DFT results

Within MACE-MPA-0 (machine-learned potential), orthorhombic ordered Sn$_{0.25}$Si$_{0.75}$O$_2$ [Immm, No. 71] (+1.5% biaxial strain in the (010) plane) is found to have a ΔE vs. the undeformed cell of 7.662 meV atom⁻¹ and a half-trace of the in-plane stress tensor (compression negative) of 8.598 GPa.
monoclinic TaAlO$_4$ [C2/m, No. 12] (-2.25% uniaxial strain along [010]) was studied in DFT (PBEsol), where its hole eff. mass (directional harmonic avg.) equals 2.590 m_e, its ΔE vs. the undeformed cell equals 5.921 meV atom⁻¹ and its uniaxial normal stress (compression negative) equals -6.932 GPa.
CdI2-type HfS$_2$ (+2% uniaxial strain along [1-100], other dimensions held) was studied in GW (G0W0 from PBEsol), where its calculated min. direct gap equals 2.712 eV.
trigonal ordered In$_{0.5}$Ga$_{0.5}$S [P$\bar{3}$m1, No. 164] (-0.75% biaxial strain in the (0001) plane) was studied in PBE+D3(BJ), where its ΔE vs. the undeformed cell equals 1.025 meV atom⁻¹ and its half-trace of the in-plane stress tensor (compression negative) equals -0.835 GPa.
GeBi2Sb2Te7 [P3m1] (+3% biaxial strain in the (0001) plane) was studied in GW (G0W0 from PBEsol) (remark: doubtful: the step to a band edge, which was taken from another method's bands, may not hold here), where its calculated min. direct gap equals 0.273 eV.
tetragonal ordered AlAs$_{0.5}$P$_{0.5}$ [P$\bar{4}$m2, No. 115] (-0.5% uniaxial strain along [110]) was studied in PBE+D3(BJ), where its ⟨ε$_∞$⟩ equals 8.825.
tetragonal InAuCa$_2$O$_4$ [P4/mmm, No. 123] was studied in DFT-LDA (remark: doubtful: it includes the strain energy of another functional's geometry), where its enthalpy of formation equals -1.96 eV/atom.
InGa2P3 [Imm2] (-2% biaxial strain in the (001) plane) was studied in PET-MAD-S 1.6 (machine-learned potential), where its ΔE vs. the undeformed cell equals 6.332 meV atom⁻¹ and its half-trace of the in-plane stress tensor (compression negative) equals -2.379 GPa.
Within r2SCAN+D3(BJ), orthorhombic SnF$_2$Br$_2$ [Cmmm, No. 65] (+2.4% biaxial strain in the (010) plane, other dimensions held) is found to have a minimum optical phonon frequency ω$_{min}$ at the Γ point (imaginary modes negative) of 51.81 cm-1.
Within DFT (PBEsol), orthorhombic GeO$_2$ [C222$_1$, No. 20] (+2% biaxial strain in the (001) plane) is found to have a longest O–X distance (X = first-shell neighbor) of 1.756 angstrom and a strain perpendicular to the (001) plane of -0.482 %.
Within DFT (PBEsol), trigonal BePbS$_2$ [P3m1, No. 156] is found to have an electron effective mass of 0.47 m_e.
Within PBE0, orthorhombic HfSn$_2$SiO$_8$ [Cmm2, No. 35] is found to have a calculated electronic band gap of 4.55 eV.
tetragonal Pb$_2$TiBeSr [P4/nmm, No. 129] (+0.75% biaxial strain in the (001) plane) was studied in DFT (PBE), where its crystallographic density D$_x$ equals 7.368 g/cm^3 and its average distance from each atom to its closest neighbor equals 2.864 angstrom.
Within PBE+D3(BJ), monoclinic Li$_2$H$_2$OTe [Pm, No. 6] is found to have a crystallographic density D$_x$ of 3.480 g/cm^3, an average distance from each atom to its closest neighbor of 1.572 angstrom, a unit-cell parameter a of 4.014 angstrom, a cell parameter along the b axis of 4.064 angstrom, a unit-cell parameter c of 4.665 angstrom and an angle between the a and c axes of the conventional cell of 90.17 deg.
In experiments on PbSe (Fm-3m), a = 6.117 Å (cubic) and the density is 8.26 g/cm³ (rock salt). Within DFT (PBEsol), rock-salt PbSe [Fm-3m] is found to have a unit-cell parameter a of 6.103 angstrom, a crystallographic density D$_x$ of 8.363 g/cm^3 and an average distance from each atom to its closest neighbor of 3.051 angstrom.
ThSbTe [P4/nmm] (+1.5% biaxial strain in the (001) plane, other dimensions held) was studied in r2SCAN meta-GGA, where its calculated electronic band gap equals 0.00 eV.
orthorhombic VMoSe$_4$ [Cmmm, No. 65] was studied in DFT (PBE), where its V/N equals 21.2 Å³ per atom.
monoclinic ordered Si$_{0.5}$Ge$_{0.5}$ [Pm, No. 6] was studied in HSE06 hybrid DFT, where its calculated min. direct gap equals 0.931 eV.
Within PBE+U, hexagonal Co$_2$FeCs$_3$F$_9$ [P6$_3$/mmc, No. 194] is found to have a magnetic moment of 0.67 μ_B/atom.
monoclinic NiPt$_2$IrSi$_4$ [Pm, No. 6] (+3% biaxial strain in the (100) plane, other dimensions held) was studied in PET-OMat-S (machine-learned potential), where its ΔE vs. the undeformed cell equals 29.86 meV atom⁻¹ and its half-trace of the in-plane stress tensor (compression negative) equals 10.16 GPa.
Ru4GeSi3 [R3] (-0.75% uniaxial strain along [0001]) was studied in MACE-MPA-0 (machine-learned potential), where its V/N equals 13.5 Å³ per atom.
trigonal GeSi$_7$C$_7$Sn [P3m1, No. 156] (-0.5% uniaxial strain along [0001]) was studied in MACE-MPA-0 (machine-learned potential), where its ΔE vs. the undeformed cell equals 0.220 meV atom⁻¹ and its uniaxial normal stress (compression negative) equals -1.154 GPa.
monoclinic ordered Ge$_{0.3}$Si$_{0.7}$ [Cm, No. 8] (+4.5% shear strain between [001] and [010]) was studied in GFN1-xTB (tight binding), where its ΔE vs. the undeformed cell equals 5.496 meV atom⁻¹ and its shear stress equals 1.725 GPa.
In experiments on unstrained PtSe2 (P-3m1), the volume is 20.18 Å³/atom (diffraction). 1T-PtSe2 [P-3m1] (-1% uniaxial strain along [1-100]) was studied in PBE+D3(BJ), where its V/N equals 19.7 Å³ per atom.